{"formula": "In2PbBi2", "sg": "No. 12", "xc": "BLYP", "remark": "doubtful", "D(E) averaged from about 0.2 eV below to about 0.2 eV above E_F [states/eV per atom]": 0.373}
{"formula": "Sc3GaO", "sg": "Pm-3m", "xc": "r²SCAN", "D(E) averaged from about 0.4 eV below to about 0.4 eV above E_F [states/eV per atom]": 0.629}
{"formula": "MgCd2ZnTe4", "sg": "No. 160", "xc": "GGA-PBEsol", "second-order elastic constant C13 [GPa]": 27.95, "second-order elastic constant C33 [GPa]": 71.03, "second-order elastic constant C44 [GPa]": 12.45, "Voigt-Reuss-Hill Poisson ratio ν_VRH": 0.341, "longitudinal acoustic velocity (polycrystalline average) [km s⁻¹]": 3.394, "polycrystalline transverse sound velocity [km s⁻¹]": 1.667}
{"formula": "Hf3ZrO8", "sg": "P2/m", "xc": "GGA-PBEsol", "cell volume per atom [Å3/atom]": 12.4}
{"formula": "RuPdO4", "sg": "No. 65", "xc": "r²SCAN", "cell volume per atom [Å3/atom]": 10.6}
{"formula": "Sc2Cu2S2TeSe", "sg": "No. 8", "xc": "GGA-PBEsol", "cell volume per atom [Å3/atom]": 20.0}
{"formula": "ZrCo2Zn", "sg": "No. 139", "case": "constrained to the VCo2Zn lattice", "xc": "GGA-PBEsol", "net magnetic moment μ [μ_B/atom]": 0.00}
{"formula": "Ga2PAs", "sg": "No. 156", "case": "+0.5% equibiaxial strain in (0001)", "xc": "GFN1-xTB (tight binding)", "E(ε) − E(0) [meV atom⁻¹]": 0.517, "avg. in-plane stress (+ = tension) [GPa]": 0.702}
{"formula": "La4Y2SnSiC2", "sg": "No. 139", "xc": "PET-MAD-S 1.6 (machine-learned potential)", "bulk modulus B [GPa]": 72}
{"formula": "Ir6Cu3MgZn2", "sg": "No. 35", "xc": "vdW-DF-cx", "D(E) averaged from about 0.4 eV below to about 0.4 eV above E_F [states/eV per atom]": 0.728}
{"formula": "MgIr2In", "sg": "No. 225", "xc": "HSE", "remark": "doubtful: it includes the strain energy of another functional's geometry", "E_form [eV/atom]": -0.39}
{"formula": "VW4", "sg": "No. 166", "xc": "GGA-PBEsol", "resistivity ρ at 300 K [uOhm cm]": 4.2}
{"formula": "SrNi2In2", "sg": "No. 139", "xc": "GGA-PBEsol", "D(E) averaged from about 0.2 eV below to about 0.2 eV above E_F [states/eV per atom]": 0.696, "G_Hill [GPa]": 27.67, "Young's modulus (Voigt–Reuss–Hill average) [GPa]": 74.19, "second-order elastic constant C11 [GPa]": 114.2, "second-order elastic constant C12 [GPa]": 48.64, "second-order elastic constant C13 [GPa]": 66.00}
{"formula": "MnMoS4", "sg": "No. 10", "xc": "r2SCAN+rVV10", "remark": "doubtful: the cell and its end members may not have kept one structure", "mixing energy relative to MnS2 and MoS2 in the R-3m structure [meV atom⁻¹]": 66.67}
{"formula": "Ge4S2SeTe", "sg": "Cm", "xc": "MACE-MPA-0 (machine-learned potential)", "bulk modulus B [GPa]": 35}
{"formula": "Cd3ZnSe2Te2", "sg": "No. 38", "xc": "MN15-L", "calculated energy gap [eV]": 0.93}
{"formula": "gamma TiAl", "xc": "GGA-PBEsol", "ρ [g/cm³]": 3.928, "average nearest-neighbour interatomic distance [Å]": 2.751, "length of lattice vector a [Å]": 3.318, "unit-cell edge length c [Å]": 2.875, "mean distance d_avg of the 14 nearest atoms from the Ti site [Å]": 2.931, "observed": "TiAl (tetragonal P4/mmm): a = 2.831, c = 4.067 Å (phase in multiphase Ta-doped Ti-Al alloy, XRD Rietveld refinement); TiAl (γ, P4/mmm): density = 3.83 g/cm³"}
{"formula": "LiRbTe", "sg": "No. 216", "xc": "r2SCAN+rVV10", "remark": "doubtful", "directional harmonic mean hole mass ⟨1/m_h*⟩⁻¹ [m_0]": 6.615}
{"formula": "KSeO2H", "sg": "P21/m", "case": "on the lattice of KSeO2F", "xc": "DFT-LDA", "calculated E_g (direct) [eV]": 2.400}
{"formula": "RbLiCdO2", "sg": "No. 156", "xc": "r²SCAN", "E_form [eV/atom]": -1.42}
{"formula": "BeZnSnPbAs4", "sg": "I-4", "xc": "PET-OMat-S (machine-learned potential)", "cell volume per atom [Å3/atom]": 25.0}
{"formula": "SO3", "sg": "No. 14", "case": "under biaxial strain of +3% in the (010) plane, other dimensions fixed", "xc": "HSE06+D3(BJ)", "frequency of the lowest Γ-point optical mode (negative values denote imaginary frequencies) [cm^-1]": 33.39}
{"formula": "PdCu2Sn2", "sg": "No. 187", "xc": "r²SCAN", "D(E) averaged from about 0.2 eV below to about 0.2 eV above E_F [states/eV per atom]": 0.262}
{"formula": "9R-ZnS", "xc": "r2SCAN+D4", "remark": "without LO-TO splitting", "highest-frequency Γ mode without LO–TO splitting [cm^-1]": 344, "observed": "ZnS (F-43m): highest zone-centre phonon = 277 cm⁻¹ (Raman scattering at room temperature)"}
{"formula": "Be4CdTe5", "sg": "No. 119", "case": "uniaxial ε_[001] = +1.6%, ε_⊥ = 0", "xc": "GGA-PBEsol", "frequency of the lowest Γ-point optical mode (negative values denote imaginary frequencies) [cm^-1]": 40.32}
{"formula": "SnSi3", "sg": "No. 8", "xc": "HISS+SOC", "calculated energy gap [eV]": 0.76}
{"formula": "Cs3RbHFBr2", "sg": "No. 6", "xc": "r²SCAN", "E_form [eV/atom]": -1.79}
{"formula": "GeS", "sg": "Cmc21", "case": "on the lattice of SnS", "xc": "rev-vdW-DF2", "average nearest-neighbour interatomic distance [Å]": 2.410, "mean distance d_avg of the 3 nearest atoms from the Ge site [Å]": 2.523}
{"formula": "Ca2AuBi", "sg": "No. 71", "xc": "HISS", "cell volume per atom [Å3/atom]": 27.6}
{"formula": "Y2AgAuTe", "sg": "No. 187", "xc": "TM", "D(E) averaged from about 0.2 eV below to about 0.2 eV above E_F [states/eV per atom]": 1.031}
{"formula": "tetragonal perovskite KNbO3", "case": "-3% strain applied along the [001] axis", "xc": "HSE", "calculated energy gap [eV]": 2.91}
{"formula": "RbVI3", "sg": "No. 194", "xc": "r²SCAN", "remark": "not the ground state", "calculated energy gap [eV]": 1.61}